{"compound": "Ti3CN2", "space_group": "C2/m, no. 12", "method": "r²SCAN", "average volume per atom [A^3/atom]": 10}
{"compound": "K2BeSi4", "space_group": "Pmmn, no. 59", "method": "r²SCAN", "calculated minimum vertical gap between the valence and conduction bands [eV]": 1.46}
{"compound": "In4Se5", "space_group": "C2, no. 5", "system": "temperature: 600, bands: hse06, carriers: electrons, doping: 19", "method": "AMSET without the carriers' screening of phonons (r2SCAN's bands fitted to HSE06's, with spin-orbit coupling)", "n-type Seebeck coefficient S (10¹⁹ cm⁻³, 600 K, AMSET) [μV K⁻¹]": -394, "maximum n-type power factor at 600 K (AMSET) [μW/(cm K²)]": 8.2, "peak n-type thermoelectric power factor S²σ at 600 K along the most favorable axis, from AMSET [μW/(cm K²)]": 13.0, "ratio of the maximum n-type power factor along the best axis to the worst-axis power factor at the same carrier concentration (AMSET, 600 K)": 30.1, "zT_max (n-type, 600 K, assumed κ_lat)": 0.36}
{"compound": "Al5SbTe2", "space_group": "I-42m", "method": "r2SCAN+rVV10", "incompressibility [GPa]": 47}
{"compound": "CsZnBiSb", "space_group": "I4/mmm, no. 139", "method": "r2SCAN+rVV10", "magnetic moment [μB per atom]": 0.0}
{"compound": "orthorhombic GdFeO3", "expt.": "volume 11.50 Å³/atom (diffraction)", "method": "r²SCAN", "average volume per atom [A^3/atom]": 11}
{"compound": "β-PtO2", "space_group": "Pnnm, no. 58", "system": "temperature: 600, bands: hse06, carriers: electrons, doping: 21", "method": "strained cells' stresses (r2SCAN)", "AMSET input longitudinal modulus [GPa]": 369}
{"compound": "TiWO5", "space_group": "C2/m, no. 12", "method": "r²SCAN", "incompressibility [GPa]": 152}
{"compound": "MgGa2GeSb4", "space_group": "I-4, no. 82", "method": "r2SCAN+rVV10", "E_form [eV/atom]": -0.1}
{"compound": "ZrRhAs", "space_group": "F-43m, no. 216", "method": "r²SCAN", "average volume per atom [A^3/atom]": 19}
{"compound": "Y4ON3", "space_group": "Pm-3m, no. 221", "method": "r²SCAN", "reflectivity difference ΔR between polarisations at λ = 555 nm [points]": 0}
{"compound": "TiV2O4", "space_group": "Fd-3m, no. 227", "method": "r2SCAN+U with independent particles and r2SCAN+U's gap", "ε∞ (IPA)": 7.11, "α at λ = 589 nm [per μm]": 20.22, "maximum theoretical power conversion efficiency (PCE) of a solar absorber layer 30 nm thick [%]": 17.8}
{"compound": "KAu2Tl", "space_group": "Pmma", "method": "r2SCAN, intrinsic part, bands filled at 300 K", "intrinsic spin Hall conductivity calculated with r²SCAN [ħ/e S/cm]": 108, "SHC for spin along the spin-current direction (r2SCAN) [ħ/e S/cm]": 217}
{"compound": "TaNb5Ga2", "space_group": "P-4m2, no. 115", "method": "r²SCAN", "magnetic moment [μB per atom]": 0.0}
{"compound": "Ca3Hg3Sb4", "space_group": "I-43d, no. 220", "system": "temperature: 300, bands: hse06, carriers: electrons, doping: 19", "method": "r2SCAN's bands fitted to HSE06's (with spin-orbit coupling)", "HSE06+SOC band gap of the bands used [eV]": 0.46}
{"compound": "Pb2LaMo3O12", "space_group": "P-1, no. 2", "method": "r2SCAN+U", "incompressibility [GPa]": 75}